When IrSn$_2$ (Fm$\bar{3}$m, No. 225) ((001) biaxial strain, ε = +0.8%) is calculated with PET-MAD-S 1.6 (machine-learned potential), the cell volume per atom is 21.7 A^3/atom. Measurements on unstrained IrSn2 (Fm-3m) find a volume of 21.22 Å³/atom (diffraction).
When TiFeGa (I4mm, No. 107) is calculated with r²SCAN (remark: doubtful), the ΔH$_f$ is -0.29 eV per atom.
When L10 PtFe (P4/mmm) (+1.6% biaxial strain in the (001) plane, other dimensions held) is calculated with GGA-PBEsol (remark: not the ground state), the net magnetization is 0.00 Bohr magnetons per atom. When unstrained PtFe (P4/mmm) is measured, the net moment is 1.7 μB/atom.
We ran r²SCAN on NaCl-type HgSe (pressure: 6 GPa) and found that its electronic density of states near the Fermi level (within about 0.2 eV) is 0.462 states/eV per atom and its mean magnitude of the group velocity on the Fermi surface is 6.793 10⁵ m/s.
We ran HSE on CoTi$_2$Te$_4$ (C2/m, No. 12) and found that its computed electronic band gap is 0.00 eV.
We ran r²SCAN on Nb$_2$MoAl (Fm$\bar{3}$m, No. 225) and found that its a-axis length is 6.452 Å, its ρ$_{calc}$ is 7.635 g cm⁻³ and its nearest-neighbor distance averaged over all atoms is 2.794 Å.
When TiNb3B4 (Pmm2) is calculated with HSE, the ΔH$_f$ is -0.95 eV per atom.
We ran PET-OMat-S (machine-learned potential) on FeSeO (P2$_1$/c, No. 14) and found that its compression modulus is 69 GPa.